Computed values

NbCa<sub>5</sub>O<sub>6</sub> (C2/m, #12), ε_[100] = +2.4%, uniaxial by HSE06 -> average volume per atom 13 Å3/atom
BaIn2 (Fd-3m) by PBEsol -> average volume per atom 30 Å3/atom
SnS (P3m1, #156) by LDA (remark: doubtful: it relaxed to a cell whose proportions differ from the given one's by over 8%) -> average volume per atom 24 Å3/atom [experimental value: SnS (Pnma): volume = 24.19 Å³/atom (diffraction)]
CoSiO<sub>3</sub> (Pmma, #51) by r2SCAN+rVV10 -> average volume per atom 11 Å3/atom [experimental value: CoSiO3 (Pbca): volume = 10.62 Å³/atom (diffraction)]
rocksalt SnSe by r2SCANh (remark: doubtful: the cell's symmetry or starting geometry may have kept it from a lower structure) -> average volume per atom 27 Å3/atom [experimental value: volume = 27.27 Å³/atom (diffraction)]
Ag2SnPbBr6 (Cm) by SevenNet-0 (machine-learned potential) -> average volume per atom 38 Å3/atom
GaCu<sub>2</sub>Ba (C2/m, #12) by HISS -> average volume per atom 23 Å3/atom
GaTa<sub>4</sub>GeC<sub>2</sub> (P-6m2, #187) by r2SCAN -> average volume per atom 14 Å3/atom
Hf<sub>5</sub>Te (C2/m, #12) by r2SCAN -> average volume per atom 22 Å3/atom
ZnWO4 (P2/c) by r2SCAN -> average volume per atom 11 Å3/atom [experimental value: volume = 11.03 Å³/atom (diffraction)]
1T-NbSe<sub>2</sub>, 8 GPa by BEEF-vdW -> average volume per atom 20 Å3/atom [experimental value: NbSe2 (P-6m2) at ambient pressure: volume = 21.56 Å³/atom (diffraction)]
Cd<sub>5</sub>ZnSe<sub>6</sub> (P31m, #157) by PBEsol -> average volume per atom 27 Å3/atom
Sn5GeSi3C (Cm), -1.5% biaxial strain in the (001) plane by PET-OMat-S (machine-learned potential) -> average volume per atom 25 Å3/atom
Y<sub>4</sub>C<sub>2</sub>SbAs (P-6m2, #187) by PET-OMat-S (machine-learned potential) -> average volume per atom 21 Å3/atom
In<sub>2</sub>TlCs<sub>3</sub>O<sub>6</sub> (C2/m, #12) by r2SCAN -> average volume per atom 17 Å3/atom
B<sub>2</sub>PAs (P-4m2, #115), 4 GPa by r2SCAN -> average volume per atom 12 Å3/atom
Ir<sub>2</sub>Na (Fd-3m, #227) by r2SCAN -> average volume per atom 17 Å3/atom
Sn<sub>8</sub>Cu<sub>2</sub>CoIn (I4/mmm, #139) by HSE12s -> average volume per atom 24 Å3/atom
HgMgSe<sub>2</sub> (P-4m2, #115), +1.2% isotropic strain within the (001) plane by WC -> average volume per atom 28 Å3/atom
GaK<sub>2</sub>Cl<sub>5</sub> (I4mm, #107) by BLYP -> average volume per atom 34 Å3/atom
Nb3AsP2 (Fdd2) by r2SCAN+SOC -> average volume per atom 17 Å3/atom
Sr2CaTe3 (P-3m1) by OFR2 -> average volume per atom 35 Å3/atom
Al<sub>2</sub>BAs<sub>3</sub> (Imm2, #44), +0.5% isotropic strain within the (100) plane by HSE06 -> average volume per atom 20 Å3/atom
Mo<sub>2</sub>Ti (Cmme, #67) by r2SCAN -> average volume per atom 16 Å3/atom